Calculated properties

crystal	space group	method	volume per atom [Å^3/atom]	measured
Na2C2 (disodium acetylide)	Pa-3	r²SCAN	17.8	Na2C2 (I41/acd): volume = 18.29 Å³/atom (diffraction)
Mn4SiO7TeBr2	P2_1/m	r²SCAN+U+rVV10	15.2	volume = 15.41 Å³/atom (293 K, diffraction)
Bi2Cu3Rb3	R-3m	r²SCAN+rVV10	31.3	-
TaPuBa2O6	Fm-3m	r²SCAN	15.9	-
CsUTaO6	Imma	r²SCAN	17.5	-
Bi3PbPt3La3	R3c	r²SCAN	26.8	-
Hg3Se2F2	I2_13	r²SCAN+rVV10	20.4	-
As2Te2Se	R3m	r²SCAN+D4	26.4	-
Mg13TlPb5	P3m1	GGA-PBEsol	25.8	-
Cu3Li5Se4	P-43m	r²SCANh	16.6	-
FeRbTe2	F222	r²SCAN+rVV10	33.5	-
Sr2NBr (strontium nitride bromide)	R-3m	HSE	24.5	volume = 24.37 Å³/atom (diffraction)